Computed values

Compound & Symmetry & Case & experiment & Method & Remark & Result \\
\hline
orthorhombic SnGeO$_{4}$ & Pmn2$_{1}$ & biaxially strained by +2% in the (010) plane & - & PBE & - & theoretical energy band gap 0.47 eV \\
trigonal Sn$_{8}$Cu$_{5}$Au$_{3}$ & P-3m1 & - & - & PBEsol & - & electronic DOS in a window of about ±0.4 eV centered on the Fermi energy 0.350 states/eV per atom \\
cubic GaLaO$_{3}$ & - & at a pressure of 6 GPa & GaLaO3 (Pnma) at ambient pressure: band gap 4.4 eV & GW (G0W0@PBE) & - & theoretical energy band gap 4.59 eV \\
tetragonal TiBa$_{3}$O$_{5}$ & I4/mcm & at a pressure of 16 GPa & - & HSE06 & - & theoretical E$_{g}$^dir 3.891 eV \\
Rb2Al2SO3 & R-3m & - & - & PBE & - & formation energy per atom -2.16 eV per atom \\
rhombohedral CrHfCN & R3m & at a pressure of 5 GPa & - & MACE-MPA-0 (machine-learned potential) & - & mean atomic volume 9.8 Å3/atom \\
FeCo3Cu3O8 & R-3m & - & - & PBE+U & - & lattice parameter a 6.545 Å; c-axis lattice parameter 15.81 Å \\
orthorhombic TiTaSi$_{2}$ & Cmmm & biaxially strained by -0.8% in the (010) plane & - & PET-OMAD-S (machine-learned potential) & - & mean atomic volume 14.8 Å3/atom \\
tetragonal NbZrPb$_{2}$O$_{6}$ & P4/mmm & Pmmm prior to relaxation & - & SevenNet-0 (machine-learned potential) & - & mean atomic volume 14.4 Å3/atom \\
rhombohedral NbTaSc$_{2}$Se$_{6}$ & R3 & at a pressure of 0.5 GPa & - & PBE & - & mean atomic volume 22.4 Å3/atom \\
tetragonal PbMgS$_{2}$ & P-4m2 & same cell size and shape as MgHgS$_{2}$ & - & WC & doubtful: the gap is so narrow that the bands may be crossed or inverted & theoretical E$_{g}$^dir 1.662 eV \\
L10 ZnPt & - & biaxially strained by -1% in the (001) plane & - & MS2 & - & electronic DOS in a window of about ±0.2 eV centered on the Fermi energy 0.235 states/eV per atom; mean Fermi speed 11.04 10⁵ m/s \\